First-principles data

crystal	space group	case	functional	formation energy from the elements [eV/atom]	experimental value
Tl2ZnBr4	P4_2/mcm, No. 132	-	r²SCAN	-1.00	-
IrSeI	F-43m	-	r²SCAN+rVV10	-0.25	-
Ir2B3	C2/m	-	r²SCAN	-0.11	-
NiSiSe	P2_13, No. 198	-	r²SCAN	-0.29	-
CsSi	I-4	-	r²SCAN+rVV10	-0.12	-
MnFeBeSi	F-43m	no spin	r²SCAN	-0.01	-
PdICl	P2_1/c, No. 14	-	r²SCAN+rVV10	-0.49	-
Sr2LaFe3O9	P-3m1, No. 164	-	r²SCAN	-2.46	-
RbBeAs	P4/nmm, No. 129	-	r²SCAN	-0.41	-
PbV2O6	C2/m, No. 12	-	r²SCAN+rVV10	-2.33	PbV2O6 (Pnma): formation enthalpy = -1842 kJ/mol (room-temperature solution calorimetry)
LiPdPb	P6_3/mmc, No. 194	-	r²SCAN	-0.42	-
Ra2PdTeO6	Fm-3m, No. 225	-	HSE06	-1.66	-
hexagonal Sb2Te	P-3m1, No. 164	-	r²SCAN+D4	-0.06	-
AgAlO2	Pna21	-	GGA-PBE	-1.86	-
Lu4BiO4I	P2/m	-	optB86b-vdW	-2.71	-
W2HI2Br3	Cm, No. 8	-	r²SCAN+U+rVV10	-0.30	-
TmWIr6	P4/mmm, No. 123	-	r²SCAN	-0.53	-
Co2VO5	Cc	-	r²SCAN	-1.79	-
ordered As2Te0.5Se2.5	Cm, No. 8	-	r²SCAN+rVV10	-0.08	-
K2C3O4F6	C2/m	-	PBE0	-1.93	-
CuGaCl4	P-42c, No. 112	-	r²SCAN+rVV10	-1.16	-
Sr2BC2N2(CN)	P2_1/m, No. 11	-	r²SCAN	-0.40	-
Sr2Cu2NiO2S2	I4/mmm, No. 139	-	r²SCAN	-1.54	-
LuO(OH)	Pnma	-	r²SCAN	-2.68	-
CrF3	I4132	-	r²SCAN+U	-2.94	CrF3 (R-3c): formation enthalpy = -1113.9 kJ/mol (298 K)
RbHgF3	P4/mmm, No. 123	-	HSE06	-2.05	-
Cs2CuBr2Cl2	I4/mmm, No. 139	-	r²SCAN+rVV10	-1.54	-
TiMnPt	P4/nmm	-	r²SCAN	-0.67	-
Ca2BeP2	Pbcm, No. 57	-	r²SCAN+rVV10	-1.15	-
Hf6Co8Be15	Fm-3m, No. 225	-	r²SCAN	-0.28	-
Ca(OH)2	Cm	-	r²SCAN+D3	-2.00	Ca(OH)2 (portlandite, P-3m1): formation enthalpy = -986.09 kJ/mol (298 K)
Zn2GeS4	I-42m, No. 121	-	GGA-PBE	-0.60	-